Calculated properties

LDA gives a sheet of ZrHfSe$_4$ (space group C2/m) (2-layer) an EA of 5.46 eV.
PBEsol predicts that the (110) surface of CsCl-type LiPd (space group Pm-3m) (10.4 Å film) has a surface energy per unit area of 1.19 J/m^2.
LDA predicts that CoRh (space group P$\bar{6}$m2) (remark: doubtful: it includes the strain energy of another functional's geometry) has a ΔH$_f$ of 0.10 eV per atom.
LDA predicts that a neutral vacant Te site (Va$_{\mathrm{Te}}$) (next to 3 Sc) in ScSbSeTe$_2$ (space group R3m) (35-atom supercell, -1% in-plane biaxial strain, (0001)-oriented in the ordered crystal's frame) (remark: doubtful) has a DOS within ~0.4 eV of E$_F$ of 0.277 states/eV per atom.
PBEsol predicts that RbCsH$_2$ (space group P4/mmm) has a mean electronic dielectric constant ε$_∞$ of 3.130.
BLYP predicts that the (11-20) surface of MgCdSSe (space group P3m1) (6.3 Å film) (remark: doubtful: it includes the strain energy of another functional's geometry) has a surface energy per unit area of 0.34 J/m^2.
PBEsol gives MoP (molybdenum phosphide) (space group P6$_3$/mmc) an average volume per atom of 14.1 Å^3/atom. Measurements on MoP (P-6m2) find a volume of 14.35 Å³/atom (diffraction).
PET-OMAD-S (machine-learned potential) gives a (110) slab of NbHfCN (space group P4/mmm) (d$_{slab}$ = 4.5 Å) a surface energy per unit area of 1.54 J/m^2.
PBEsol gives SbSI (antimony sulfoiodide) (space group P2$_1$/m) an average volume per atom of 32.2 Å^3/atom. Experimentally, SbSI (Pnma) has a volume of 29.73 Å³/atom (diffraction).
PBEsol gives a Ga atom occupying a Mg lattice site (Ga$_{\mathrm{Mg}}$) in cubic perovskite potassium magnesium fluoride (on 1 of 8 sublattice sites) a cell parameter a of 4.020 Å, an average nearest-neighbor distance at the 6-coordinate dopant site of 2.086 Å and an atomic volume change ΔΩ/Ω$_0$ of 2.682 %.
PBEsol gives a neutral vacant Al site (Va$_{\mathrm{Al}}$) (next to 1 As, 2 P and 1 Sb) in Al$_5$PAs$_3$Sb (space group P1) (30-atom supercell, referenced to the pure elements) a formation energy E$_f$ of 3.52 eV.
PBE+D3(BJ) predicts that WVS2Te2 (space group P-6m2, No. 187) has a cell parameter a of 3.267 Å and a c-axis lattice parameter of 13.07 Å.
PBEsol gives the (11-20) surface of VGe2Sb (space group R3m) (3.6 Å film) a mean nearest-neighbour distance of 2.410 Å, a height difference between the highest and lowest nuclei in the film of 2.872 Å and a shortest interatomic distance d$_{min}$ of 2.320 Å.
r2SCAN predicts that Cd$_2$Zn$_3$S$_4$Se (space group Cm) has a ΔH$_f$ of -0.87 eV per atom.
PET-OMAD-S (machine-learned potential) gives the (10-10) surface of C14 ZrAl2 (space group P63/mmc) (4.6 Å film) a surface energy per unit area of 1.72 J/m^2.
MACE-MPA-0 (machine-learned potential) predicts that Cd$_2$SSe (space group P4/mmm) has a ΔH$_f$ of -0.49 eV per atom.
r2SCAN predicts that a (11$\bar{2}$0) slab of SnMgSTe (space group R3m) (d$_{slab}$ = 10.1 Å) has a calculated lowest direct bandgap of 0.815 eV.
LDA predicts that a (11$\bar{2}$0) slab of L11 CuNi (space group R$\bar{3}$m) (d$_{slab}$ = 7.4 Å) has an electron work function of 4.86 eV.
PBEsol gives a neutral Nb vacancy in Nb (space group Im-3m) (32-atom cell) (remark: doubtful) a DOS within ~0.4 eV of E$_F$ of 1.226 states/eV per atom.
LDA gives a (010) slab of TaAlLi$_4$O$_6$ (space group Amm2) (d$_{slab}$ = 15.5 Å) a calculated E$_{gap}$ of 3.09 eV.
SevenNet-l3i5 (machine-learned potential) gives Pb on a lattice site (Pb$_{\mathrm{In}}$) (site 1 of 4) in In (indium) (space group I$\bar{4}$3m) (on 1 of 29 sublattice sites) an energy of substitution of 0.14 eV.
MACE-MPA-0 (machine-learned potential) predicts that a (001) slab of NiCoGeSi (space group P2$_1$/m) (d$_{slab}$ = 11.7 Å) has a surface energy per unit area of 1.38 J/m^2.
PBEsol gives a (110) slab of zinc blende magnesium selenide (d$_{slab}$ = 8.4 Å) a surface energy per unit area of 0.50 J/m^2.
PBE predicts that a (001) slab of IrSi (iridium monosilicide) (space group P2$_1$3) (d$_{slab}$ = 4.7 Å) (remark: doubtful: it includes the strain energy of another functional's geometry) has a surface energy per unit area of 1.26 J/m^2.